Calculated properties

[DFT-HSE06] rhombohedral Gd2C (digadolinium carbide) (R-3m), ε_[0001] = -2%, uniaxial: magnetization M = 5.15 μ_B/atom; vs observed: unstrained Gd2C (anti-CdCl2-type layered rhombohedral, R-3m): saturation moment per atom = 5.2 μB (single crystal, 2 K, vibrating sample magnetometry)
[DFT-HSE06] monoclinic Sr2Ge3Se8 (C2/m): first-shell ⟨d⟩ at the Se site = 2.559 Å
[vdW-DF3-opt2] hexagonal InSeBr (indium selenide bromide) (P6_3mc) (remark: without LO-TO splitting): highest phonon wavenumber at q = 0 (without LO–TO splitting) = 209 cm^-1
[DFT-HSE06] orthorhombic Mg2Pb3S3Se2 (Imm2), +1% isotropic strain within the (001) plane: computed electronic band gap = 1.20 eV
[GFN1-xTB (tight binding)] hexagonal ZrS (zirconium monosulfide) (P6_3/mmc) (remark: doubtful: it relaxed to a cell whose proportions differ from the given one's by over 8%): K0 = 52 GPa
[DFT-HSE06] orthorhombic TiV2Ga3 (Cmmm): lowest optical phonon frequency at Γ (imaginary shown as negative) = 178.9 cm^-1
[rev-vdW-DF2] monoclinic PtNb2Se6 (C2/m): enthalpy of formation = -0.71 eV atom⁻¹
[rVV10] triclinic C8H6N2O2Te4 (P-1): atomic volume = 14.6 Å3/atom